Compound & Symmetry & Case & Theory & Remark & Calculated VBM–CBM gap [eV] & expt. \\
\hline
BeHF & I2$_1$2$_1$2$_1$, No. 24 & -1% biaxial strain in the (100) plane & HSE06 hybrid DFT & - & 7.95 & - \\
BiAsTe & C2/m, No. 12 & at 1 GPa & rev-vdW-DF2 & - & 0.00 & - \\
WVTe$_4$ & R3m, No. 160 & - & r2SCAN meta-GGA & doubtful: the gap is so narrow that the bands may be crossed or inverted & 0.06 & - \\
B4N2PAs & P3m1 & at 12 GPa & WC & - & 0.00 & - \\
Mg5Zn2O7 & I4/mmm & at 10 GPa & DFT (PBEsol) & - & 2.73 & - \\
Sc$_3$In$_2$Al$_2$N$_7$ & R-3m, No. 166 & +2% biaxial strain in the (0001) plane & r2SCAN meta-GGA & - & 1.11 & - \\
ScAlN$_2$ & P4/mmm, No. 123 & at 6 GPa & DD-PBE0 & - & 1.31 & - \\
Mn$_2$As$_3$P$_5$ & P1, No. 1 & - & HSE06 hybrid DFT & - & 1.16 & - \\
Hg$_2$OS & Cm, No. 8 & - & HSE06 hybrid DFT & - & 0.00 & - \\
Al$_2$B$_2$P$_3$Sb & R3m, No. 160 & - & BLYP & - & 0.61 & - \\
CN$_2$OS$_2$ & P2$_1$2$_1$2$_1$, No. 19 & at 2 GPa & GW (G0W0@PBEsol) & - & 4.06 & - \\
Ta$_5$Fe & Cmmm, No. 65 & - & SCAN+rVV10 & - & 0.00 & - \\
AgCu2PS4 & Pmn21 & +2.4% uniaxial strain along [010], other dimensions held & evGW@r2SCAN & - & 2.17 & - \\
P$_2$Se & P2$_1$/m, No. 11 & +1.5% biaxial strain in the (001) plane, other dimensions held & rSCAN & - & 0.26 & - \\
MgO & - & +1.5% uniaxial strain along [111] & LC-ωPBE & - & 12.14 & unstrained MgO (NaCl type, Fm-3m): band gap 8.0 eV \\
Zr$_4$In & I4/m, No. 87 & - & HSE06 hybrid DFT & - & 0.00 & - \\
HfFe$_2$Pd$_9$ & P-3m1, No. 164 & - & WC & not the ground state & 0.00 & - \\
In$_4$GaPAs$_4$ & Imm2, No. 44 & -0.8% uniaxial strain along [010] & DFT-LDA & - & 0.00 & - \\
In2AlN3 & P3m1 & at 10 GPa & B1WC & - & 1.58 & - \\
SrMg$_2$InSn & I4mm, No. 107 & +3.6% shear strain between [110] and [001] & HISS+SOC & - & 0.00 & - \\
KCuH2 & C2/m & +2% uniaxial strain along [001] & r2SCAN meta-GGA & - & 1.53 & - \\
AlB$_4$N$_3$P$_2$ & Imm2, No. 44 & - & optB88-vdW & - & 1.25 & - \\
Sn$_4$STe$_3$ & R-3m, No. 166 & +1% uniaxial strain along [11-20] & DFT (PBEsol) & - & 0.00 & - \\
KNaTl2I4 & P2/m & -3% uniaxial strain along [100] & HSE06 hybrid DFT & - & 3.59 & - \\
rock-salt BaO & - & +1% biaxial strain in the (001) plane & TASK & - & 3.28 & unstrained BaO (Fm-3m): band gap 3.95 eV \\
BaCdBiBr & R-3m & on the lattice of BaSrBiBr & HSE06 hybrid DFT & - & 0.27 & - \\
Au$_3$GaAlSb$_5$ & R3m, No. 160 & - & HSEsol+SOC & - & 0.00 & - \\
KGdTe2 & R-3m & - & HSE06 hybrid DFT & - & 1.74 & - \\
WMo$_2$STe$_3$Se$_2$ & Cm, No. 8 & - & DD-r2SCANH & - & 1.36 & - \\
Ba$_2$HgSOBr$_2$ & Cm, No. 8 & - & r2SCAN+D3(BJ) & - & 3.17 & - \\
ScTe2 & C2/m & - & HSE03 & - & 0.00 & - \\
InGaP2 & R3m & - & HSE06 hybrid DFT & - & 1.59 & In0.5Ga0.5P (alloy): band gap 1.99 eV (13 K, direct) \\